{"compound": "Ba2Bi2S5", "space_group": "C2/m", "system": "neutral H interstitial, 36-atom cell", "method": "hybrid DFT (HSE06)", "calculated widest band gap in the vicinity of the Fermi level [eV]": 1.897, "calculated highest occupied to lowest unoccupied eigenvalue gap [eV]": 0.000}
{"compound": "(100)-oriented tetragonal BaCuSi surface", "space_group": "P4/nmm, tetragonal", "system": "slab thickness = 8.3 Å", "method": "r2SCAN+SOC", "remark": "doubtful: it includes the strain energy of another functional's geometry", "surface energy γ [J/m²]": 0.7}
{"compound": "(101)-oriented tetragonal La₅In₃ surface", "space_group": "I4/mcm, tetragonal", "system": "slab thickness = 5.5 Å", "method": "hybrid DFT (HSE06)", "calculated electronic band gap [eV]": 0.0}
{"compound": "trigonal Ba₃Hf₂MnO₉", "space_group": "P3̄m1, trigonal", "system": "neutral vacancy on the O sublattice (next to 1 Hf and 1 Mn), vs. pure elements, 30 atoms/cell", "method": "BLYP", "remark": "doubtful: it includes the strain energy of another functional's geometry", "defect formation enthalpy ΔH_f [eV]": 4.9}
{"compound": "tetragonal Ba₂IrO₄", "space_group": "P4/mmm, tetragonal", "method": "r2SCAN+D3(BJ)-ATM", "remark": "not the ground state", "maximum local spin moment [μB]": 1.357, "lab value": "Ba2IrO4 (I4/mmm): ordered moment = 0.34 μB (for Ir, muon spin rotation)"}
{"compound": "Sc2Fe3Al", "space_group": "P63/mmc", "method": "PBEsol+SOC", "average DOS within approximately ±0.4 eV of the Fermi level [states/eV per atom]": 0.925, "maximum local spin moment [μB]": 1.381, "largest orbital moment magnitude on any atom [μB]": 0.044}
{"compound": "monoclinic RuCo₆Cu₅", "space_group": "Pm, monoclinic", "system": "neutral vacancy on the Cu sublattice (next to 4 Co and 8 Cu), vs. pure elements, 48 atoms/cell", "method": "DFT-PBEsol", "defect formation enthalpy ΔH_f [eV]": 1.4}
{"compound": "hexagonal KAuTe", "space_group": "P6₃/mmc, hexagonal", "system": "As atom occupying a Te lattice site, 1 in every 8 substituted", "method": "DFT (LDA)", "remark": "doubtful", "total magnetization of the cell [μB]": 0.284, "maximum local spin moment [μB]": 0.028}
{"compound": "CoSn", "system": "slab cut parallel to the (101̄0) plane, with a thickness of about 10 Å", "method": "vdW-DF-C09", "average DOS within approximately ±0.2 eV of the Fermi level [states/eV per atom]": 1.129}
{"compound": "cubic Lu₄C₃", "space_group": "I4̄3d, cubic", "method": "DD-r2SCANH+SOC", "calculated electronic band gap [eV]": 1.2}
{"compound": "(110)-oriented cubic MgTaRuIr surface", "space_group": "F4̄3m, cubic", "system": "slab thickness = 19.8 Å", "method": "DFT-PBEsol", "surface energy γ [J/m²]": 2.7}
{"compound": "MgCu5", "space_group": "F-43m", "system": "Zn substituting for Mg, 1 in 4", "method": "DFT-PBEsol", "substitution energy [eV]": 0.7}